Simulation summary

Crystal  Symmetry  System  Theory  Remark  Result  experiment
zirconium tantalum cobalt silicide ZrTaCoSi2  I-4m2, No. 119  Zn at the Co position (Zn_Co), 1 of 5 replaced  r²SCAN  -  density of states within about 0.4 eV of the Fermi level 0.563 states/eV per atom; spin polarisation near the Fermi level -0.14 %; net spin moment of the cell 8.718 μB; largest spin moment on one atom 1.606 μB  -
SnZnCuAgSe4  I-4, No. 82  Ge at the Sn position (Ge_Sn), 1 of 4 replaced  HSE06  doubtful  computed widest gap near the Fermi level 0.930 eV  SnZnCuAgSe4 (alloy, I-4): band gap 1.12 eV (film)
strontium zinc oxide Sr2Zn3O5  Immm, No. 71  (010)-oriented surface, t_film = 8.4 Å  rigid-ion Morse (force field)  -  surface energy 0.9 J/m2  -
intermetallic FeCoNi  Pnma, No. 62  (001)-oriented surface, t_film = 14.9 Å  r²SCAN  doubtful: the cells may differ in a second way, such as a distortion that only some of them made, so their differences needn't come from the stated change  surface energy 2.1 J/m2  -
intermetallic Ti3Ru  P4/mmm, No. 123  Hf at the Ti position (Hf_Ti) (14-fold site), 1 of 24 replaced  PET-MAD-S 1.6 (machine-learned potential)  -  substitution energy 0.2 eV  -
AlAgSTe  Cc, No. 9  -  GGA-PBEsol  -  transverse speed of sound in a polycrystal 1.978 km/s; elastic Debye temperature 227.0 K  -
Pb2Cs2IBr5  Cm, No. 8  -  GGA-PBEsol  -  energy of formation -1.4 eV/atom  -
intermetallic Ag3GaAl2  Pmmn, No. 59  (010)-oriented surface, t_film = 4.4 Å  HSE06  -  computed band gap 0.0 eV  -
HgSbP  P3m1, No. 156  (11-20)-oriented surface, t_film = 5.8 Å  PBEsol+D3  -  ionization energy 4.5 eV  -
cesium ruthenium oxide Cs4RuO4  I4/m, No. 87  (001)-oriented surface, t_film = 8.8 Å  r²SCAN  not the ground state  electron affinity 1.6 eV  -
GaTi2C MAX phase  P6_3/mmc, No. 194  Fe at the Ga position (Fe_Ga), 1 of 8 replaced  HSE06  doubtful  net spin moment of the cell 1.817 μB  -
Ta2CN  Cmc21  (110) surface, 12.4 Å film  HSE03  -  computed band gap 0.0 eV  -
AuAgK2SeS  Cm, No. 8  -  LDA  -  energy of formation -0.7 eV/atom  -
cesium rhodium selenide CsRhSe2  R3m, No. 160  -  DD-r2SCANH  -  computed widest gap near the Fermi level 1.657 eV; computed gap between filled and empty levels 1.657 eV  -
intermetallic Ba5Mg  P4/mmm, No. 123  (110)-oriented surface, t_film = 12.3 Å  HISS  -  density of states within about 0.2 eV of the Fermi level 1.208 states/eV per atom  -
TaW3Se8  Pmm2  -  GFN1-xTB (tight binding)  -  density of states within about 0.4 eV of the Fermi level 0.347 states/eV per atom  -